DFT results

We ran r²SCAN on KLiBeTe2 (P3m1, No. 156) and found that its theoretical minimum direct band gap is 2.054 eV.
We ran RS-DDH on K2MgGeSe4 (I-42m, No. 121) (ε_biax = +3.6% in the (110) plane, all other strains zero) and found that its theoretical minimum direct band gap is 3.493 eV.
When Zn4TaNbN6 (C2) is calculated with HSE, the theoretical minimum direct band gap is 3.015 eV, the hole eff. mass (directional harmonic avg.) is 0.694 mₑ, the G_Hill is 61.50 GPa, the Hill-averaged Young's modulus is 164.1 GPa, the ν (Hill average) is 0.334 and the longitudinal wave speed cL in a polycrystal is 5.988 km s⁻¹.
We ran GGA-PBEsol on Rb4AlGa3Si2Ge2 (Imm2, No. 44) ([001] axis strained uniaxially by +1.6%) (remark: doubtful: the gap is so narrow that the bands may be crossed or inverted) and found that its theoretical minimum direct band gap is 0.082 eV.
When BaYSe2F (P4/mmm, No. 123) ((001) in-plane biaxial strain of -3%) is calculated with GW (G₀W₀@r2SCAN), the theoretical minimum direct band gap is 3.270 eV.
When K2OsZnC6N6 (Fm-3m, No. 225) is calculated with TASK, the theoretical minimum direct band gap is 5.441 eV.
We ran evGW0@r2SCAN on half-Heusler NbRhSn (uniaxial strain ∥ [111]: +1.5%, transverse dimensions constant) and found that its theoretical minimum direct band gap is 1.533 eV.
When CdGa2Se2Te2 (C2, No. 5) is calculated with HSE, the theoretical minimum direct band gap is 1.935 eV.
When LiZrRhGe (F-43m, No. 216) is calculated with revPBE0, the theoretical minimum direct band gap is 3.295 eV.
We ran HSE on HfSnO4 (Cmmm, No. 65) (under 9 GPa) and found that its theoretical minimum direct band gap is 4.480 eV.
When half-Heusler lithium zinc arsenide (F-43m, No. 216) is calculated with GW (G₀W₀@PBE), the theoretical minimum direct band gap is 1.450 eV. In the lab, LiZnAs (F-43m) shows a band gap of 1.51 eV (300 K, optical absorption edge).
When full-Heusler TaFe2Al ((110) in-plane biaxial strain of +1.6%) is calculated with HSE12s, the theoretical minimum direct band gap is 1.611 eV.
We ran PBEsol+D3(BJ) on Ba2Ag2SeTeF2 (P4mm, No. 99) and found that its theoretical minimum direct band gap is 1.450 eV.
When CsTiO6I (P312) (-3% biaxial strain in the (0001) plane, other dimensions held) is calculated with PBEsol0, the theoretical minimum direct band gap is 4.712 eV.
When GaAl2PAs2 (I-4m2, No. 119) ((001) in-plane biaxial strain of +1.2%) is calculated with MN15-L, the theoretical minimum direct band gap is 1.930 eV.
When t-hafnium(IV) oxide ([001] axis strained uniaxially by +4.5%) is calculated with HSE, the theoretical minimum direct band gap is 6.500 eV, the total energy per atom referenced to zero strain is 17.46 meV/atom and the σ (uniaxial, tension positive) is 10.90 GPa. As measured, unstrained HfO2 (phase not stated) has a smallest direct gap of 5.9 eV.
We ran HSE on RbMgSbBr6 (P312, No. 149) and found that its theoretical minimum direct band gap is 3.847 eV.
When MgSiN2 (magnesium silicon nitride) (P3m1, No. 156) is calculated with r²SCAN, the theoretical minimum direct band gap is 2.144 eV. In experiments on MgSiN2 (Pna21), the smallest direct gap is 6.35 eV (film, optical transmittance).
When YAgOS (R-3m, No. 166) is calculated with HSE, the theoretical minimum direct band gap is 2.082 eV.
We ran TPSS on monoclinic nickel diphosphide and found that its theoretical minimum direct band gap is 0.409 eV. Experimentally, it has a band gap of 0.5 eV (monoclinic, polycrystal, thermal gap, extrapolated to 0 K, resistivity versus temperature).
We ran HSE on Li2ZnSiTe4 (I-42m, No. 121) and found that its theoretical minimum direct band gap is 1.837 eV.
We ran HSE on MgLa2SiO6 (I4/m, No. 87) ((001) in-plane biaxial strain of -1.2%) and found that its theoretical minimum direct band gap is 5.012 eV, its total energy per atom referenced to zero strain is 3.883 meV/atom and its mean in-plane stress (negative in compression) is -4.579 GPa.
When ScIn3N4 (P-43m, No. 215) is calculated with HISS, the theoretical minimum direct band gap is 2.771 eV.
When Rb2TeO3 (rubidium tellurite) (P321, No. 150) ((0001) in-plane biaxial strain of +1.5%) is calculated with optB86b-vdW, the theoretical minimum direct band gap is 3.651 eV.